DFT results

Calculations on AgGa2AsSe2 (I-4m2, No. 119) with r2SCAN+SOC yield a cell volume per atom of 24.2 Å^3/atom.
With PBEsol+D3, we obtain for Mg3Cd3SeTe5 (P3m1, No. 156) a cell volume per atom of 31.5 Å^3/atom.
With PET-OMAD-S (machine-learned potential), we obtain for TaW3 (Immm, No. 71) (ε_biax = +2% in the (001) plane) a cell volume per atom of 16.4 Å^3/atom.
Calculations on Mg2HgSSe2 (P3m1) with r2SCAN+SOC yield a cell volume per atom of 26.0 Å^3/atom.
Calculations on AgTaCl6 (R-3, No. 148) (ε_biax = +1.5% in the (0001) plane) with DFT-PBEsol yield a cell volume per atom of 24.7 Å^3/atom.
Calculations on Ti4RhPd (P4/mmm, No. 123) (ε_biax = -3% in the (001) plane) with PET-OMat-S (machine-learned potential) yield a cell volume per atom of 15.7 Å^3/atom.
With DFT-r2SCAN, we obtain for Ga5N2PAs2 (R3m, No. 160) a cell volume per atom of 17.4 Å^3/atom.
With DFT-r2SCAN, we obtain for ZnTe (R3m) a cell volume per atom of 28.6 Å^3/atom. Experimentally, ZnTe (F-43m) has a volume of 28.08 Å³/atom (diffraction).
Calculations on BeAg2HfTe3Se (P1, No. 1) with DFT-PBEsol yield a cell volume per atom of 27.5 Å^3/atom.
Calculations on Y2AlN3 (Immm, No. 71) (ε_biax = +1.6% in the (010) plane) with DFT-PBEsol yield a cell volume per atom of 12.8 Å^3/atom.
Calculations on TaSi2 (tantalum disilicide) (Cmcm, No. 63) with DFT-HSE06 yield a cell volume per atom of 14.9 Å^3/atom. Experimentally, TaSi2 (P6422) has a volume of 14.47 Å³/atom (diffraction).
Calculations on Ba2AgCu (R3m, No. 160) with MACE-MPA-0 (machine-learned potential) yield a cell volume per atom of 40.6 Å^3/atom.
With DFT-PBEsol, we obtain for MgAuZn2 (I4/mmm, No. 139) a cell volume per atom of 15.5 Å^3/atom.
Calculations on Mg5ZnO6 (P4/mmm) (+3% biaxial strain in the (001) plane) with PET-MAD-S 1.6 (machine-learned potential) yield a cell volume per atom of 9.7 Å^3/atom.
With DFT-r2SCAN, we obtain for AcScTeO6 (P312, No. 149) a cell volume per atom of 14.8 Å^3/atom.
Calculations on Y2Fe4Si3Ge (Amm2, No. 38) (ε_biax = -2.4% in the (001) plane) with DFT-HSE06 yield a cell volume per atom of 14.4 Å^3/atom.
With SevenNet-0 (machine-learned potential), we obtain for LaRhF6 (R-3) a cell volume per atom of 16.9 Å^3/atom.
With DFT-r2SCAN, we obtain for ScRhGe (P-62m, No. 189) a cell volume per atom of 16.4 Å^3/atom.
Calculations on BeCd2ZnTe4 (R3m, No. 160) with DFT-r2SCAN yield a cell volume per atom of 30.3 Å^3/atom.
Calculations on Cd3Ga2 (P-3m1, No. 164) with PET-OMat-S (machine-learned potential) yield a cell volume per atom of 23.8 Å^3/atom.
Calculations on Ca3Sb2S4Te2 (R-3m, No. 166) (ε_biax = +0.75% in the (0001) plane) with rVV10 yield a cell volume per atom of 27.2 Å^3/atom.
Calculations on Ga2S3 (Fddd) with DFT-r2SCAN yield a cell volume per atom of 19.1 Å^3/atom. Experimentally, Ga2S3 (Cc) has a volume of 21.34 Å³/atom (294 K, diffraction).
Calculations on VRh (Cmmm, No. 65) (uniaxially strained by +1.6% along [001]) with SevenNet-l3i5 (machine-learned potential) yield a cell volume per atom of 13.8 Å^3/atom. When unstrained VRh (P4/mmm) is measured, the volume is 13.58 Å³/atom (diffraction).
Calculations on VPd2Pt (P4/mmm, No. 123) with SevenNet-0 (machine-learned potential) yield a cell volume per atom of 14.9 Å^3/atom.
Calculations on ordered Hf0.25Zr1.75Si (Amm2, No. 38) with DFT-r2SCAN yield a cell volume per atom of 19.3 Å^3/atom.
With TM, we obtain for FeAs2 (iron diarsenide) (Pnnm, No. 58) (at 4 GPa) a cell volume per atom of 14.3 Å^3/atom. When FeAs2 (Pnnm) at ambient pressure is measured, the volume is 15.23 Å³/atom (diffraction).
With PET-OMat-S+D3(BJ) (machine-learned potential), we obtain for MgZnSiO4 (Imma, No. 74) a cell volume per atom of 9.7 Å^3/atom.
With vdW-DF3-opt2, we obtain for Pb2SnSTe2 (P3m1, No. 156) (ε_biax = -1.6% in the (0001) plane) a cell volume per atom of 30.3 Å^3/atom.
With PET-OMAD-S (machine-learned potential), we obtain for MgCu2O4 (Pmna, No. 53) a cell volume per atom of 10.4 Å^3/atom.
With DFT (LDA), we obtain for TlMgScI2Br4 (C2, No. 5) (remark: doubtful: it relaxed to a cell whose proportions differ from the given one's by over 8%) a cell volume per atom of 31.1 Å^3/atom.
With HSE06+D3(BJ), we obtain for Au2Se2BrCl (P1, No. 1) a cell volume per atom of 26.0 Å^3/atom.
Calculations on RbTlCu2I4 (I222, No. 23) with DFT-PBEsol yield a cell volume per atom of 36.5 Å^3/atom.